We ran B3LYP on trigonal LaLuO3 (space group P3m1) and found that its calculated band gap is 6.14 eV. When LaLuO3 (perovskite, Pnma) is measured, the optical gap is 5.6 eV.
When trigonal SnPBr (space group P3m1) (P = 2 GPa) is calculated with r2SCAN+rVV10 (remark: without LO-TO splitting), the highest zone-center phonon frequency is 326 cm⁻¹.
We ran PET-MAD-S 1.6 (machine-learned potential) on monoclinic Li3AgB4C4 (space group P2/m) (remark: without LO-TO splitting) and found that its highest zone-center phonon frequency is 1038 cm⁻¹.
We ran DFT (PBE) on monoclinic Y2ScInN4 (space group Cm) and found that its calculated smallest direct gap is 1.367 eV.
We ran DFT (r2SCAN) on monoclinic ZrGe2SiSe8 (space group C2/m) (remark: doubtful: it includes the strain energy of another functional's geometry) and found that its formation energy is -0.32 eV per atom.
We ran hybrid DFT (HSE06) on a sheet of CdZnBr4 and found that its calculated band gap is 4.53 eV.
When monoclinic NaMgBO3 (space group C2/c) (-1% uniaxial deformation along [100]) is calculated with HSE06@PBE, the calculated smallest direct gap is 5.405 eV.
When HfO2 (space group P42/nmc) (-3.6% biaxial strain in the (001) plane) is calculated with GW (G0W0 from PBE), the calculated smallest direct gap is 6.143 eV. Experiment gives unstrained HfO2 (monoclinic, P21/c) a smallest direct gap of 5.61 eV (powder, 300 K, diffuse reflectance).